{"compound": "NbN", "space_group": "Fm-3m", "method": "GGA-PBEsol", "isotropic shear modulus [GPa]": 141, "isotropic Young's modulus [GPa]": 371, "isotropic Poisson's ratio": 0.316, "elastic constant C11 [GPa]": 741, "elastic constant C12 [GPa]": 134, "elastic constant C13 [GPa]": 134, "experiment": "shear modulus = 165 GPa (Voigt average of elastic constants measured by neutron scattering), Young's modulus = 400 GPa (sound velocity), Poisson's ratio = 0.26 (sound velocity), C11 = 608 GPa (295 K, neutron scattering), C12 = 134 GPa (295 K, neutron scattering)"}
{"compound": "alpha-GaAsO4", "method": "vdW-DF2", "isotropic shear modulus [GPa]": 21.1, "isotropic Young's modulus [GPa]": 53.4, "isotropic Poisson's ratio": 0.263, "elastic constant C11 [GPa]": 55.9, "elastic constant C12 [GPa]": 22.9, "elastic constant C13 [GPa]": 25.2, "experiment": "C11 = 59.3 GPa (by Brillouin spectroscopy, on a single crystal), C12 = 21.1 GPa (single crystal, Brillouin spectroscopy)"}
{"compound": "monoclinic InTaO4", "method": "BEEF-vdW", "isotropic shear modulus [GPa]": 67.3, "isotropic Young's modulus [GPa]": 177, "isotropic Poisson's ratio": 0.319, "elastic constant C11 [GPa]": 237, "elastic constant C12 [GPa]": 130, "elastic constant C13 [GPa]": 132}
{"compound": "wolframite InNbO4", "method": "vdW-DF3-opt2", "isotropic shear modulus [GPa]": 63.9, "isotropic Young's modulus [GPa]": 170, "isotropic Poisson's ratio": 0.333, "elastic constant C11 [GPa]": 245, "elastic constant C12 [GPa]": 143, "elastic constant C13 [GPa]": 142}
{"compound": "rhombohedral LaAlO3", "space_group": "R-3c", "method": "r2SCAN+D4", "isotropic shear modulus [GPa]": 111, "isotropic Young's modulus [GPa]": 283, "isotropic Poisson's ratio": 0.269, "elastic constant C11 [GPa]": 358, "elastic constant C12 [GPa]": 141, "elastic constant C13 [GPa]": 106, "experiment": "C11 = 337 GPa (Brillouin scattering and ultrasound), C12 = 151 GPa (Brillouin scattering and ultrasound), C13 = 93 GPa (Brillouin scattering and ultrasound)"}
{"compound": "trigonal Pb5Ge3O11", "space_group": "P3", "method": "MS2", "isotropic shear modulus [GPa]": 21.2, "isotropic Young's modulus [GPa]": 53.4, "isotropic Poisson's ratio": 0.261, "elastic constant C11 [GPa]": 65.4, "elastic constant C12 [GPa]": 25.9, "elastic constant C13 [GPa]": 17.4, "experiment": "shear modulus = 23.91 GPa (trigonal, single crystal, 298 K, Hill average of single-crystal constants, adiabatic, resonance), Poisson's ratio = 0.249 (trigonal, single crystal, 298 K, Hill average of single-crystal constants, adiabatic, ultrasonic pulse), C11 = 67.8 GPa (298 K, ultrasonic pulse superposition), C12 = 25.7 GPa (298 K, ultrasonic), C13 = 18.9 GPa (298 K, ultrasonic)"}
{"compound": "hcp Ho", "method": "MS2", "isotropic shear modulus [GPa]": 29.0, "isotropic Young's modulus [GPa]": 71.4, "isotropic Poisson's ratio": 0.230, "elastic constant C11 [GPa]": 79.1, "elastic constant C12 [GPa]": 21.2, "elastic constant C13 [GPa]": 26.5, "experiment": "shear modulus = 26.7 GPa (hcp), Young's modulus = 67.1 GPa (293 K), Poisson's ratio = 0.231 (polycrystal, 295 K), C11 = 76.2 GPa (hcp, single crystal, 300 K), C12 = 25.6 GPa (hexagonal, single crystal, 298 K), C13 = 21 GPa (single crystal)"}
{"compound": "L12 ScAl3", "method": "r²SCAN", "isotropic shear modulus [GPa]": 79.5, "isotropic Poisson's ratio": 0.171, "elastic constant C44 [GPa]": 80.6, "elastic constant C66 [GPa]": 80.6, "experiment": "shear modulus = 68.4 GPa (polycrystal, ultrasonic pulse echo), Poisson's ratio = 0.201"}
{"compound": "PrRu4P12", "space_group": "Im-3", "method": "BEEF-vdW", "isotropic shear modulus [GPa]": 99.3, "isotropic Young's modulus [GPa]": 246, "isotropic Poisson's ratio": 0.238, "elastic constant C11 [GPa]": 284, "elastic constant C12 [GPa]": 92.4, "elastic constant C13 [GPa]": 92.4}
{"compound": "EuO", "space_group": "Fm-3m", "method": "B3LYP", "isotropic shear modulus [GPa]": 59.3, "isotropic Young's modulus [GPa]": 146, "isotropic Poisson's ratio": 0.228, "elastic constant C11 [GPa]": 173, "elastic constant C12 [GPa]": 47.1, "elastic constant C13 [GPa]": 47.1, "experiment": "C11 = 192 GPa (single crystal, 78 K, ultrasonic velocities), C12 = 42.5 GPa (single crystal, 78 K, ultrasonic velocities)"}
{"compound": "tetragonal DyVO4", "space_group": "I4_1/amd", "method": "RPBE", "isotropic shear modulus [GPa]": 47.0, "isotropic Young's modulus [GPa]": 124, "isotropic Poisson's ratio": 0.320, "elastic constant C11 [GPa]": 201, "elastic constant C12 [GPa]": 38.0, "elastic constant C13 [GPa]": 76.5, "experiment": "C11 = 242 GPa, C12 = 50 GPa (tetragonal I4_1/amd, 298 K, Brillouin scattering)"}
{"compound": "alpha-PbAlO(BO3)", "method": "rVV10", "isotropic shear modulus [GPa]": 48.6, "isotropic Young's modulus [GPa]": 123, "isotropic Poisson's ratio": 0.263, "elastic constant C11 [GPa]": 90.0, "elastic constant C12 [GPa]": 36.4, "elastic constant C13 [GPa]": 89.0}